DFT results

| compound | space group | system | method | result | experiment |
|---|---|---|---|---|---|
| Sr₃CoV₂O₉ | P3̄m1 | - | PBE+U | unit-cell parameter a 5.530 Å; unit-cell edge length c 6.815 Å | - |
| RuB₄ | Pnnm | under uniaxial strain of +1.2% in the [100] direction | PBE | unit-cell parameter a 4.814 Å; b-axis length 5.529 Å; unit-cell edge length c 3.110 Å; density 5.789 g cm⁻³; mean nearest-neighbor separation 1.807 Å; shortest bond length from B to its first coordination sphere 1.730 Å | - |
| CsCu₂I₃ | Cmcm | under biaxial strain of +2.25% in the (010) plane | r2SCAN | unit-cell parameter a 11.68 Å; b-axis length 13.51 Å; unit-cell edge length c 5.635 Å; density 4.785 g cm⁻³; mean nearest-neighbor separation 2.843 Å; shortest bond length from Cs to its first coordination sphere 3.941 Å | CsCu2I3 (Cmcm): a = 10.548, b = 13.172, c = 6.097 Å (diffraction, on the paper's own axes); unstrained CsCu2I3 (Cmcm): density = 5.01 g/cm³ (single crystal) |
| YNbSe₂Te₂ | P6̄m2 | - | r2SCAN+D3(BJ) | unit-cell parameter a 3.910 Å; unit-cell edge length c 12.41 Å; density 6.013 g cm⁻³; mean nearest-neighbor separation 2.818 Å | - |